Computed values

According to PBEsol, BiGaO3 [Cm] has a V/N of 12.9 Å³ per atom.
Measurements on Bi2O2Se (I4/mmm) find a volume of 18.49 Å³/atom (diffraction). At the r2SCAN level, Bi2O2Se [I4/mmm] shows a V/N of 18.7 Å³ per atom.
At the PBEsol level, ordered Al0.5Sc0.5N [C2/m] (under biaxial strain of -1.5% in the (100) plane) shows a V/N of 9.6 Å³ per atom.
At the HSE06 level, Sc2MnNbO7 [Cm] shows a V/N of 13.5 Å³ per atom.
According to HSE06, Pt4Au [R-3m] has a V/N of 15.6 Å³ per atom.
Measurements on CaNi2Si (P63/mmc) find a volume of 17.16 Å³/atom (diffraction). According to r2SCAN, CaNi2Si [P63/mmc] has a V/N of 16.7 Å³ per atom.
At the r2SCAN level, Ca2Pb3Bi2O2 [P-4m2] shows a V/N of 26.3 Å³ per atom.
When Li3VO4 (Pmn21) is measured, the volume is 10.65 Å³/atom (diffraction). At the AM05 level, Li3VO4 [I-42m] shows a V/N of 10.8 Å³ per atom.
According to rSCAN, NaGaS2 [P-3m1] has a V/N of 18.5 Å³ per atom.
According to PET-OMAD-S (machine-learned potential), CdSiP2 [I-42d] (at 1 GPa) has a V/N of 20.7 Å³ per atom.
According to LDA, BeS [P-3m1] has a V/N of 15.0 Å³ per atom.
At the PBEsol level, NaZnAsO4 [I-4] shows a V/N of 15.0 Å³ per atom.